1. triclinic Zn4Si3GeN8 in P1: PBEsol lowest zone-center optical phonon frequency (negative if imaginary) 136.7 cm-1, mean electronic dielectric constant ε∞ 5.371, orientationally averaged refractive index in the long-wavelength limit 2.318
2. La4Ti3O12 in R-3, +1.5% biaxial strain in the (0001) plane: PET-OMAD-S (machine-learned potential) (remark: doubtful: the cells may differ in a second way, such as a distortion that only some of them made, so their differences needn't come from the stated change) cell volume per atom 12.6 Å^3/atom [experiment: unstrained La4Ti3O12 (R-3): volume 12.33 Å³/atom (diffraction)]
3. rhombohedral ZnCd2MgO4 in R3m, [0001]–[11-20] shear strain: +3.6%: MACE-MPA-0 (machine-learned potential) (remark: without LO-TO splitting) maximum zone-center phonon frequency (no LO-TO splitting) 556 cm-1
4. rhombohedral Bi2Sr3O8 in R-3m, at the lattice parameters of Sr3V2O8: r2SCAN (remark: without LO-TO splitting) maximum zone-center phonon frequency (no LO-TO splitting) 838 cm-1
5. orthorhombic Ta4CN3 in Cmm2: SCAN+rVV10 DOS near EF (about ±0.2 eV) 0.400 states/eV per atom
6. monoclinic Sn3Cd3Se2Te4 in C2/m, at the lattice parameters of Pb3Sn3Se2Te4: optB86b-vdW computed E_gap 0.00 eV
7. rhombohedral PbGe3Si2N8 in R-3m: PBEsol lowest zone-center optical phonon frequency (negative if imaginary) 80.71 cm-1
8. monoclinic CdLi2SiSe2STe in Cm, under biaxial strain of +0.8% in the (001) plane: SevenNet-l3i5 (machine-learned potential) E(ε) − E(0) 0.432 meV per atom, half-trace of the in-plane stress tensor (compression negative) 0.340 GPa
9. Cu2Sc2STe3 in C2, +0.5% biaxial strain in the (100) plane: LDA E(ε) − E(0) 0.340 meV per atom, half-trace of the in-plane stress tensor (compression negative) 0.502 GPa
10. tetragonal AuSr2Sb in P4/mmm: HSE06 (remark: doubtful: it includes the strain energy of another functional's geometry) ΔEf -0.88 eV/atom
11. alpha-boron in R-3m: r2SCAN lowest zone-center optical phonon frequency (negative if imaginary) 487.1 cm-1
12. monoclinic lutetium oxide in C2/m: r2SCAN (remark: without LO-TO splitting) maximum zone-center phonon frequency (no LO-TO splitting) 640 cm-1 [experiment: Lu2O3 (Ia-3): highest zone-centre phonon 612 cm⁻¹ (Raman)]
13. orthorhombic Al2GaB2N5 in Imm2: PET-OMAD-S (machine-learned potential) lowest zone-center optical phonon frequency (negative if imaginary) 177.1 cm-1, average lattice thermal conductivity at 300 K 49.12 W/mK, directionally averaged lattice thermal conductivity at 300 K without isotope scattering 51.18 W/mK
14. tetragonal LaVO4 in I41/amd: HSE06 computed E_gap 4.58 eV [experiment: LaVO4 (P21/c): optical gap 3.4 eV (roughly, from a Tauc plot that assumes an indirect gap, at room temperature, by diffuse reflectance, on a polycrystal)]
15. tetragonal AlCuRh2 in I4/mmm, at the lattice parameters of Pt2CuAl: HSE06 (remark: without LO-TO splitting) maximum zone-center phonon frequency (no LO-TO splitting) 254 cm-1
16. monoclinic OsRbCsO2F4 in Cm: optB88-vdW computed lowest direct bandgap 1.291 eV
17. CsLaTe2 in R3m: PBEsol electron effective mass m* 0.59 m_e
18. hexagonal cesium iodide in P6_3/mmc: PET-OMAD-S (machine-learned potential) cell volume per atom 69.2 Å^3/atom [experiment: CsI (Pm-3m): volume 47.62 Å³/atom (diffraction)]
19. tetragonal Zn3CdO4 in P-4m2, uniaxially strained by -1% along [001]: optB86b-vdW computed E_gap 0.27 eV [experiment: Zn3CdO4 (alloy, P63mc): band gap 2.46 eV (film, near-band-edge luminescence)]
20. rhombohedral HgSrAsI in R-3m: r2SCAN+D3(BJ) cell volume per atom 32.6 Å^3/atom
21. orthorhombic RuTi in Cmmm: optB88-vdW computed E_gap 0.00 eV [experiment: RuTi (B2, Pm-3m): band gap 0 eV (a metal, no gap)]
22. tetragonal bismuth oxyselenide in I4/mmm: LDA ΔEf -1.17 eV/atom [experiment: formation enthalpy -438 kJ/mol (give or take 0.035, at 298 K, from decomposition pressures)]
23. rhombohedral PtCoGe2Si2 in R-3m: HSE06 ΔEf -0.27 eV/atom
24. monoclinic Pt6Co2FeHf3 in C2/m: HSE06 net spin moment 0.47 Bohr magnetons per atom